{"formula": "NaMnSe2", "sg": "I-4m2", "xc": "r2SCAN", "density of electronic states g(E) within roughly 0.2 eV on either side of the Fermi level [states/eV per atom]": 0.359, "mean carrier speed at the Fermi energy [10⁵ m/s]": 3.991, "spin polarization around the Fermi energy [%]": 99.97, "maximum spin magnetic moment on a single atom [μ_B]": 4.036}
{"formula": "CdAs2", "sg": "I4122", "case": "+1.6% uniaxial strain along [001]", "xc": "HSE06", "calculated lowest direct band-gap energy E_dir [eV]": 1.416, "E(ε) − E(0) [meV/atom]": 1.409, "axial stress under uniaxial loading (tensile positive) [GPa]": 1.088}
{"formula": "Mn4HgSTe4", "sg": "R3m", "xc": "HSE12", "remark": "not the ground state", "total magnetic moment per atom [μB/atom]": 2.00}
{"formula": "Pd2AgSn", "sg": "P4/mmm", "xc": "r2SCAN", "density of electronic states g(E) within roughly 0.2 eV on either side of the Fermi level [states/eV per atom]": 0.432}
{"formula": "BaZnSi", "sg": "P-6m2", "xc": "HSE12", "cell volume per atom [Å³ per atom]": 27.0, "experiment": "BaZnSi (P63/mmc): volume = 26.90 Å³/atom (diffraction)"}
{"formula": "Ag2Zr2Zn", "sg": "I4/mmm", "xc": "PET-MAD-S 1.6 (machine-learned potential)", "cell volume per atom [Å³ per atom]": 18.9}
{"formula": "Be3Zn2SeTe4", "sg": "R3m", "case": "uniaxial [11-20] strain of -2.25%, laterally clamped", "xc": "r2SCAN", "E(ε) − E(0) [meV/atom]": 4.270, "axial stress under uniaxial loading (tensile positive) [GPa]": -2.614}
{"formula": "Pd4Mg3Al", "sg": "I4/mmm", "xc": "HSE06", "calculated E_gap [eV]": 0.00}
{"formula": "magnesium orthogermanate (Mg2GeO4)", "sg": "Fddd", "xc": "PET-OMat-S (machine-learned potential)", "bulk elastic modulus [GPa]": 106, "experiment": "Mg2GeO4 (Pnma): bulk modulus = 124.6 GPa (powder, synchrotron XRD in a diamond-anvil cell)"}
{"formula": "SbSI", "sg": "C2/m", "xc": "HSE06+D3(BJ)", "remark": "without LO-TO splitting", "ω_max(Γ) [cm⁻¹]": 330}
{"formula": "YMoO3", "sg": "Pnma", "case": "uniaxially strained by +1.2% along [001]", "xc": "r2SCAN", "remark": "not the ground state", "calculated E_gap [eV]": 0.61}
{"formula": "LiCuInAlTe4", "sg": "I-4", "xc": "PBEsol", "lowest optical-branch frequency at the BZ center (negative for an imaginary mode) [cm⁻¹]": 47.42}
{"formula": "Ti2V3C4", "sg": "C2/m", "case": "pressure: 4 GPa", "xc": "HSE06", "cell volume per atom [Å³ per atom]": 9.9}
{"formula": "Ga4N3P", "sg": "P-43m", "xc": "r²SCANh", "calculated lowest direct band-gap energy E_dir [eV]": 0.689}
{"formula": "CuNiGe3O8", "sg": "Cm", "case": "-0.75% biaxial strain in the (100) plane", "xc": "r2SCAN", "remark": "doubtful: two programs disagree under PBEsol", "total magnetic moment per atom [μB/atom]": 0.23}
{"formula": "Mg2HfTiN4", "sg": "P2/m", "case": "uniaxially strained by +0.5% along [001]", "xc": "r2SCAN", "E(ε) − E(0) [meV/atom]": 0.335, "axial stress under uniaxial loading (tensile positive) [GPa]": 2.234}
{"formula": "zinc-blende GaSb", "sg": "F-43m", "case": "+2.25% shear strain between [110] and [001]", "xc": "r²SCAN0", "calculated E_gap [eV]": 1.61, "experiment": "unstrained GaSb (F-43m): band gap = 0.67 eV"}
{"formula": "ZrTi2Se6", "sg": "R-3", "xc": "HSE06+D3(BJ)", "cell volume per atom [Å³ per atom]": 21.5}
{"formula": "BaPtAu4", "sg": "Cmmm", "case": "pressure: 2 GPa", "xc": "HSE06", "calculated E_gap [eV]": 0.00}
{"formula": "Zn3Al", "sg": "C2/m", "case": "(010)-plane biaxial strain: +1%", "xc": "HISS", "density of electronic states g(E) within roughly 0.2 eV on either side of the Fermi level [states/eV per atom]": 0.250, "mean carrier speed at the Fermi energy [10⁵ m/s]": 15.09}
{"formula": "Cu2Ag2Al", "sg": "I4/mmm", "xc": "r²SCAN+SOC", "formation energy [eV per atom]": -0.07}
{"formula": "silver(I) telluride (Ag2Te)", "sg": "Cmcm", "xc": "HSE06", "calculated E_gap [eV]": 1.20, "experiment": "Ag2Te (P21/c): band gap = 0.06 eV"}
{"formula": "Ge5Si", "sg": "I-4m2", "case": "+1.6% biaxial strain in the (001) plane, other dimensions held", "xc": "HSE06", "calculated E_gap [eV]": 0.84}
{"formula": "aluminium niobate (AlNbO4)", "sg": "I-4m2", "case": "relaxed from I-4m2", "xc": "PBEsol", "static dielectric constant κ": 23.0, "experiment": "AlNbO4 (C2/m): static permittivity = 12 (ceramic, at microwave frequency)"}
{"formula": "CsHI2", "sg": "I4/mcm", "xc": "sX-LDA", "calculated E_gap [eV]": 4.23}
{"formula": "CoPd7", "sg": "Fm-3m", "xc": "HSE12", "cell volume per atom [Å³ per atom]": 14.8}
{"formula": "Ge3SeTe2", "sg": "P3m1", "case": "(0001)-plane biaxial strain: -1.2%", "xc": "LDA", "cell volume per atom [Å³ per atom]": 24.1}
{"formula": "RbGaCl3", "sg": "C2/m", "xc": "PBEsol", "orientationally averaged effective hole mass (harmonic average) [mₑ]": 2.625, "Voigt–Reuss–Hill shear modulus [GPa]": 2.72, "VRH Young's modulus [GPa]": 7.30, "Poisson's ratio (Hill)": 0.342, "vL (polycrystal) [km/s]": 2.040, "polycrystalline transverse sound velocity [km/s]": 1.000}
{"formula": "Zr2Pt2GaAl", "sg": "P-6m2", "xc": "SG4", "cell volume per atom [Å³ per atom]": 16.8}
{"formula": "In6P3SbAs2", "sg": "Cm", "xc": "PBEsol", "lowest optical-branch frequency at the BZ center (negative for an imaginary mode) [cm⁻¹]": 32.40}
{"formula": "La2NiZn", "sg": "Amm2", "case": "pressure: 1.5 GPa", "xc": "rVV10", "density of electronic states g(E) within roughly 0.2 eV on either side of the Fermi level [states/eV per atom]": 1.067, "mean carrier speed at the Fermi energy [10⁵ m/s]": 2.414}
{"formula": "LiRhIn2", "sg": "Fm-3m", "xc": "LDA", "calculated E_gap [eV]": 0.00}